{"compound": "CuCdZn5O7", "space_group": "R3m", "method": "MACE-MPA-0 (machine-learned potential)", "frequency of the lowest Γ-point optical mode (negative values denote imaginary frequencies) [cm⁻¹]": 29.58}
{"compound": "Bi2O2Se", "space_group": "I4/mmm", "system": "+0.75% uniaxial strain along [100]", "method": "LAK", "V/N [Å3/atom]": 19.6, "observed": "unstrained Bi2O2Se (I4/mmm): volume = 18.49 Å³/atom (diffraction)"}
{"compound": "Cd5ZnS4Te2", "space_group": "P3m1", "method": "HSE", "calculated E_gap [eV]": 0.76}
{"compound": "Rh8Cu", "space_group": "I4/mmm", "method": "SevenNet-l3i5 (machine-learned potential)", "remark": "without LO-TO splitting", "top zone-centre optical mode [cm⁻¹]": 200}
{"compound": "SrO2", "space_group": "Pnma", "system": "+1% biaxial strain in the (010) plane", "method": "PET-OMat-S (machine-learned potential)", "V/N [Å3/atom]": 18.0, "observed": "unstrained SrO2 (I4/mmm): volume = 13.76 Å³/atom (diffraction)"}
{"compound": "AlGa", "space_group": "R-3m", "method": "GGA-PBEsol", "remark": "without LO-TO splitting", "top zone-centre optical mode [cm⁻¹]": 262}
{"compound": "YRh3B2", "space_group": "P6/mmm", "method": "LDA", "calculated E_gap [eV]": 0.00}
{"compound": "PtPd", "space_group": "Pmmn", "method": "SevenNet-l3i5 (machine-learned potential)", "GH [GPa]": 59.84, "Hill-averaged Young's modulus [GPa]": 164.2, "ν (Hill average)": 0.372, "polycrystalline longitudinal sound velocity [km s⁻¹]": 4.273, "vt (polycrystal) [km s⁻¹]": 1.926, "Debye temperature (elastic) [K]": 259.2}
{"compound": "ZnZrO3", "space_group": "Pnma", "method": "B3PW91", "calculated E_gap [eV]": 5.16}
{"compound": "MgSe2", "space_group": "Pnnm", "method": "GGA-PBEsol", "Debye temperature (elastic) [K]": 267.1}
{"compound": "MnRuNi2Al4", "space_group": "P4/mmm", "method": "PBEsol+SOC", "total magnetic moment per atom [μB per atom]": 0.27}
{"compound": "La4NbSe2S", "space_group": "Fmmm", "system": "on the lattice of La4SbSe2S", "method": "vdW-DF2", "density of states N(E) averaged over approximately EF ± 0.4 eV [states/eV per atom]": 1.094}
{"compound": "CF4", "space_group": "Cmc21", "method": "HSE06+D3", "V/N [Å3/atom]": 13.8, "observed": "CF4 (C2/c): volume = 13.28 Å³/atom (diffraction)"}
{"compound": "PbVS3", "space_group": "Cmc21", "system": "spins ferromagnetic", "method": "HSE", "calculated E_gap [eV]": 1.43}
{"compound": "Zr10CrW", "space_group": "P-1", "system": "+0.8% biaxial strain in the (001) plane", "method": "r²SCAN", "calculated E_gap [eV]": 0.00}
{"compound": "V2AlO6", "space_group": "C2/m", "method": "optB88-vdW", "total magnetic moment per atom [μB per atom]": 0.11}
{"compound": "Nb2WS2Se4", "space_group": "P3m1", "method": "r2SCAN+D3(BJ)", "a [angstrom]": 3.350, "unit-cell edge length c [angstrom]": 19.62, "ρ [g cm⁻³]": 6.528, "mean distance to the closest neighbouring atom [angstrom]": 2.533}
{"compound": "Y3Ru2In", "space_group": "P4/mmm", "method": "PET-OMat-S (machine-learned potential)", "stiffness matrix element C44 [GPa]": 35.43, "ν (Hill average)": 0.299, "polycrystalline longitudinal sound velocity [km s⁻¹]": 4.291, "vt (polycrystal) [km s⁻¹]": 2.297, "Debye temperature (elastic) [K]": 271.8}
{"compound": "C2H9N4O4P", "space_group": "Cc", "method": "HISS", "remark": "doubtful", "hole effective mass (harmonic mean over directions) [m0]": 4.865}
{"compound": "BaGa2GeO6", "space_group": "R-3", "system": "R-3 order with 67% unlike pairs", "method": "GGA-PBEsol", "V/N [Å3/atom]": 13.8}
{"compound": "ZrTeClI", "space_group": "R3m", "method": "rVV10", "frequency of the lowest Γ-point optical mode (negative values denote imaginary frequencies) [cm⁻¹]": 64.12}
{"compound": "CO2-III", "space_group": "Cmce", "system": "at 4 GPa", "method": "r2SCAN+D3(BJ)", "remark": "doubtful: two programs disagree under rVV10", "calculated E_gap [eV]": 7.24}
{"compound": "MnCo2Al3", "space_group": "P4/mmm", "method": "GGA-PBEsol", "heat of formation [eV atom⁻¹]": -0.49}
{"compound": "Li10SiP2Se12", "space_group": "P42mc", "method": "r2SCAN+D3(BJ)", "hole effective mass (harmonic mean over directions) [m0]": 2.273}